* YSbSe in I4/mmm: optB88-vdW volume per atom 26.0 A^3/atom
* TaNb₂IrNi₂ in I4/mmm: GGA-PBEsol volume per atom 14.5 A^3/atom
* PbCdSn2Se4 in P2/m, +0.75% uniaxial strain along [100]: HSE volume per atom 26.8 A^3/atom
* WNi₃In₂ in P4/mmm: HSE volume per atom 14.3 A^3/atom
* InS in Pnnm, -0.5% biaxial strain in the (001) plane: MACE-MPA-0 (machine-learned potential) volume per atom 24.7 A^3/atom [experimental value: unstrained InS (Pnnm): volume 23.29 Å³/atom (diffraction)]
* Nb₄W₅ in P3̄m1: HSE volume per atom 16.6 A^3/atom
* Ga₂STe₂ in Imm2: r2SCAN+D4 volume per atom 28.5 A^3/atom
* CaF2 in Fm-3m: mBEEF volume per atom 14.0 A^3/atom [experimental value: volume 13.58 Å³/atom (diffraction)]
* Fr2ZnF5 in P4/mmm: r²SCAN volume per atom 22.7 A^3/atom
* Rb2CAs2 in C2/m: rSCAN volume per atom 35.4 A^3/atom
* MnP-type PtGe in Pnma, -1.5% biaxial strain in the (100) plane: r²SCAN volume per atom 16.2 A^3/atom [experimental value: unstrained PtGe (Pnma): volume 16.14 Å³/atom (diffraction)]
* Ti₄InC₂As in P6̄m2: r2SCAN-L volume per atom 14.2 A^3/atom
* MnFeIr₂ in I4̄m2: r²SCAN volume per atom 13.5 A^3/atom
* WNb in Fd3̄m: r2SCAN+rVV10 volume per atom 16.7 A^3/atom
* CsKH2I4 in I422: r²SCAN volume per atom 39.5 A^3/atom
* CsK2Bi in Immm: DFT-LDA volume per atom 38.1 A^3/atom
* In₂GaAlP₂As₂ in Cm: GFN1-xTB (tight binding) volume per atom 23.9 A^3/atom
* Rh₂AgCu₃ in P4/mmm: AM05 volume per atom 13.0 A^3/atom
* palmierite-type Ba₃Nb₂O₈, -2.4% biaxial strain in the (0001) plane: r²SCAN volume per atom 16.9 A^3/atom [experimental value: unstrained Ba3Nb2O8 (R-3m): volume 17.29 Å³/atom (diffraction)]
* Mn2FeNi in Pmm2, at 6 GPa: MACE-MPA-0 (machine-learned potential) volume per atom 10.6 A^3/atom
* BaIrGeO₆ in P312: mBEEF (remark: not the ground state) volume per atom 14.6 A^3/atom
* SiO₂ in P6₃22: r²SCAN volume per atom 15.7 A^3/atom [experimental value: SiO2 (P3221): volume 12.56 Å³/atom (298 K, diffraction)]
* W2NiAl3 in R-3m: GGA-PBEsol volume per atom 13.5 A^3/atom
* AgLiHgSiTe₄ in I4̄: Hartree-Fock+SOC volume per atom 34.3 A^3/atom
* CsK2Sb in Fm-3m: PET-OMat-S+D3(BJ) (machine-learned potential) volume per atom 39.3 A^3/atom
* Zn3Al2Se6 in R3: GGA-PBEsol volume per atom 23.4 A^3/atom
* β-Nb2C in P-31m: MACE-MPA-0 (machine-learned potential) volume per atom 14.2 A^3/atom
* MgNbPd₆ in P4/mmm: SG4 volume per atom 14.9 A^3/atom
* AgCuZnSiS₄ in I4̄: DFT-LDA volume per atom 18.3 A^3/atom
* Cd₄Hg₂S₃Te₃ in Cm: vdW-DF3-opt1 volume per atom 29.9 A^3/atom
* Ca₂Cu₂AsSb in P6̄m2, +1.2% biaxial strain in the (10-10) plane: MACE-MPA-0 (machine-learned potential) volume per atom 22.4 A^3/atom
* Sr₂PtAl in R3m: HSE volume per atom 34.3 A^3/atom